Computed values

Al3AsSb2 (Imm2) (+2.4% (001) biaxial strain) was studied in DFT-LDA, where its volume equals 27.1 Å³ per atom.
SmFe4Ge2 (Pnnm) was studied in DFT (PBE), where its volume equals 15.2 Å³ per atom.
Experimentally, SiC (R3m) has a volume of 10.33 Å³/atom (diffraction). Within optB86b-vdW, SiC (silicon carbide) (Cm) is found to have a volume of 11.2 Å³ per atom.
Within DFT (PBEsol), ordered CdZr0.5Hf0.5O3 (P4/mmm) is found to have a volume of 13.5 Å³ per atom.
TiTa2Co9 (P4/mmm) (at 2.5 GPa) was studied in DFT (PBEsol), where its volume equals 11.2 Å³ per atom.
In experiments on AgTe3 (R3m), the volume is 28.44 Å³/atom (diffraction). AgTe3 (R3m) was studied in DFT (PBEsol), where its volume equals 26.8 Å³ per atom.
Within r2SCAN meta-GGA, Zr2Ti2NbN5 (C2/m) (-2% (001) biaxial strain) is found to have a volume of 10.5 Å³ per atom.
As measured, Nb3Ga (Pm-3n) has a volume of 17.21 Å³/atom (diffraction). Within DFT (PBEsol), A15 Nb3Ga is found to have a volume of 16.8 Å³ per atom.
MnGa4 (Im-3m) was studied in r2SCAN meta-GGA, where its volume equals 17.3 Å³ per atom.
TiVO4 (P2_1/c) (+0.5% (001) biaxial strain) was studied in DFT-LDA, where its volume equals 9.8 Å³ per atom.
Within DFT (PBEsol), ZrTaSi4 (F222) (uniaxial [001] strain of +2%) is found to have a volume of 15.4 Å³ per atom.
Within GFN1-xTB (tight binding), TaWMo2Se8 (P3m1) (+1% (0001) biaxial strain) is found to have a volume of 19.7 Å³ per atom.
ordered Ga0.6Al0.4P (Cm) was studied in GFN1-xTB (tight binding), where its volume equals 22.0 Å³ per atom.
Re2Cr (P-3m1) (+2.4% (10-10) biaxial strain) was studied in DFT-LDA, where its volume equals 13.9 Å³ per atom.
Within PET-MAD-S 1.6 (machine-learned potential), Tl3ClBr2 (P-6m2) is found to have a volume of 35.9 Å³ per atom.
Hf3P4 (I-43d) was studied in r2SCAN meta-GGA, where its volume equals 17.0 Å³ per atom.
As measured, unstrained ScCuO2 (P63/mmc) has a volume of 12.77 Å³/atom (50 K, diffraction). 2H-ScCuO2 (-1.2% (10-10) biaxial strain) was studied in r2SCAN meta-GGA, where its volume equals 12.5 Å³ per atom.
Within r2SCAN meta-GGA, ordered Sn0.5Ge0.5O2 (Cmmm) is found to have a volume of 10.7 Å³ per atom.
Within DFT (PBEsol), WCrCN (I-4m2) (at 2 GPa) is found to have a volume of 9.3 Å³ per atom.
LaAlH6 (R-3m) (+1% (0001) biaxial strain) was studied in DFT-LDA, where its volume equals 9.3 Å³ per atom.
Sr2BiNbO6 (P4/mmm) was studied in MACE-MPA-0 (machine-learned potential), where its volume equals 15.6 Å³ per atom.
Gd2Sn2O7 (gadolinium stannate) (Fd-3m) was studied in DFT (PBE), where its volume equals 13.5 Å³ per atom.
ordered CdS0.2Te0.8 (R3m) was studied in MACE-MPA-0 (machine-learned potential), where its volume equals 34.6 Å³ per atom.
In the lab, unstrained CdS (P63mc) shows a volume of 25.12 Å³/atom (diffraction). greenockite (cadmium sulphide) (+1.5% (0001) biaxial strain) was studied in DFT (PBE), where its volume equals 26.6 Å³ per atom.
BaCaTi2O6 (Pm) (at 12 GPa) was studied in PW91, where its volume equals 11.7 Å³ per atom.
CoNiSi4 (R-3m) was studied in PET-OMat-S (machine-learned potential), where its volume equals 13.0 Å³ per atom.
Within DFT (PBE), LuYCo4 (F-43m) (no spin) is found to have a volume of 14.6 Å³ per atom.
Cd2AsBr (R3m) was studied in PBE+D3(BJ), where its volume equals 30.8 Å³ per atom.
Within DFT (PBEsol), BaCdPF (P4/nmm) is found to have a volume of 21.7 Å³ per atom.
MgZn4CoO6 (P3m1) was studied in MACE-MPA-0 (machine-learned potential) (remark: not the ground state), where its volume equals 12.3 Å³ per atom.
Within r2SCAN meta-GGA, CsCl-type LiAu (Pm-3m) (+1% biaxial strain in the (111) plane) (remark: doubtful) is found to have a volume of 14.8 Å³ per atom.
CaBe2As2 (P-3m1) (uniaxial [0001] strain of +2%) was studied in DFT (PBEsol), where its volume equals 17.6 Å³ per atom.